CsK3 [P4/mmm], (110) surface, 7.6 Å film | LDA (remark: doubtful) | density of states within about 0.2 eV of the Fermi level 0.818 states/eV per atom
Ge$_{3}$Si$_{2}$C [P3m1] | PBE+D3(BJ) | density of states within about 0.4 eV of the Fermi level 0.080 states/eV per atom
baddeleyite-type TiO2 [P21/c], (010) surface, 9.7 Å film | PBE (remark: doubtful: it includes the strain energy of another functional's geometry) | surface energy 1.98 J/m2; vs experiment: TiO2 (rutile, P42/mnm): mean surface energy 2.2 J/m² (calorimetry)
YSc$_{3}$InN$_{5}$ [Cm], neutral Sc monovacancy (V$_{\mathrm{Sc}}$) (site 3 of 3), 30-atom supercell | LDA | calculated widest gap near the Fermi level 1.030 eV | calculated gap between filled and empty levels 0.000 eV
CsRbSnClI$_{5}$ [Imm2] | PBEsol | highest zone-centre vibration of the computed cell 262.1 cm⁻¹
Ga2AlAs3 [P3m1], (11-20) surface, 8.1 Å film | MS2 | electron affinity 4.03 eV
HfMoP$_{2}$ [Imm2], (010) surface, 6.8 Å thick film | PBE | surface energy 2.02 J/m2
Ba$_{2}$SrP$_{2}$O$_{8}$ [R$\bar{3}$m], neutral Ba monovacancy (V$_{\mathrm{Ba}}$), 26-atom supercell | PBEsol | net spin moment of the cell 2.002 μB | largest spin moment on one atom 0.257 μB
Al$_{4}$InP$_{3}$Sb$_{2}$ [Cm] | PET-MAD-S 1.6 (machine-learned potential) | longitudinal speed of sound in a polycrystal 5.397 km/s | transverse speed of sound in a polycrystal 3.034 km/s | elastic Debye temperature 344.4 K
Zr$_{2}$CN [P4/mmm] | PBE | density of states within about 0.4 eV of the Fermi level 0.248 states/eV per atom
TaWSSe3 [P3m1] | r2SCAN (remark: doubtful: the average over energy may be far from the value at the Fermi level itself, and can even change the other way) | density of states within about 0.4 eV of the Fermi level 0.342 states/eV per atom
Co3Ag3Cu3InPd2 [P3m1] | MACE-MPA-0 (machine-learned potential) | energy of formation 0.18 eV/atom
Mg$_{3}$Cd$_{4}$Hg$_{2}$Zn$_{3}$S$_{12}$ [P31m] | PBEsol | volume 22.9 Å³/atom
GeBi2Te4 [R-3m], sheet, 1 layer | HSE06 | calculated smallest direct gap 1.482 eV; vs experiment: bulk GeBi2Te4 (R-3m): band gap 0.18 eV
HfSSe [P3m1], 2D form, 1-layer | HSE06@PBE | calculated band gap 1.54 eV
HfMoSi [Pnma], (001) surface, 4.1 Å thick film | PBEsol | mean distance to the nearest neighbour 2.578 Å | distance between the film's outermost nuclei 2.378 Å | shortest distance between two atoms 2.497 Å
BiSbSeTe$_{2}$ [P2/m], 2D form, 1-layer | r²SCAN+D3(BJ) | mean distance to the nearest neighbour 2.995 Å | height between the outermost atoms 7.186 Å | lattice constant a 4.233 Å | lattice constant b 7.352 Å
HfTiN [Cmmm], (010) surface, 7.5 Å thick film | PBE | surface energy 2.55 J/m2
Be$_{4}$TeSe$_{3}$ [P$\bar{4}$3m] | PBEsol | density 4.574 g/cm³ | mean distance to the nearest neighbour 2.263 Å | lattice constant a 5.259 Å | mean distance from Te to its 4 nearest neighbours 2.370 Å | mean distance from Se to its 4 nearest neighbours 2.248 Å
NaCl | HSE06@PBE | calculated smallest direct gap 6.298 eV; vs experiment: band gap 8.75 eV (at an uncertain temperature)
SnSiO$_{4}$ [C222$_{1}$] | PBE | volume 17.4 Å³/atom
Ti$_{3}$F$_{6}$Br$_{2}$Cl$_{4}$ [C2/m] | PBE+D3(BJ) | density 2.622 g/cm³ | mean distance to the nearest neighbour 2.086 Å | lattice constant a 8.727 Å | lattice constant b 15.49 Å | lattice constant c 5.521 Å | β of the conventional cell 108.4 °
PtS2 [P-3m1] | PBE+D3(BJ) (remark: doubtful: the gap is so narrow that the bands may be crossed or inverted) | calculated smallest direct gap 0.915 eV
YAl2Ge2 [P-3m1] | LDA | density of states within about 0.4 eV of the Fermi level 0.308 states/eV per atom
LiBr [I4/mmm], Te substituting for Br, under +2% of biaxial strain in the (001) plane, 1 in 16 | PBE | substitution energy 3.25 eV
ScSbGa2YN5 [Imm2] | PBE | density of states within about 0.4 eV of the Fermi level 0.197 states/eV per atom
R-MnO$_{2}$, (001) surface, 6.9 Å thick film | PBEsol (remark: not the ground state) | electron affinity 6.07 eV; vs experiment: MnO2 (β, P42/mnm): electron affinity 5.29 eV (pyrolytic, n-type, high vacuum after heat treatment)
PbSi5C6 [P3m1] | B3LYP (remark: doubtful: the step to a band edge, which was taken from another method's bands, may not hold here) | calculated widest gap near the Fermi level 1.464 eV | calculated gap between filled and empty levels 1.464 eV
MgZn$_{4}$S$_{5}$ [I$\bar{4}$], (100) surface, 17.1 Å thick film | PBE0@PBE | electron affinity 3.73 eV
Li$_{4}$AlTaO$_{6}$ [Amm2] | PBEsol (remark: without LO-TO splitting) | top optical phonon 835 cm-1
MgZnO$_{2}$ [Pmn2$_{1}$] | HSE06+D3(BJ) | calculated widest gap near the Fermi level 3.491 eV | calculated gap between filled and empty levels 3.491 eV; vs experiment: MgZnO2 (alloy, P63mc): band gap 4.5 eV (film)
Mg$_{3}$P$_{2}$ [P$\bar{3}$m1], (11$\bar{2}$0) surface, 6.2 Å thick film | PBE | calculated band gap 0.71 eV; vs experiment: bulk Mg3P2 (Ia-3): band gap 1.6 eV (approximate value)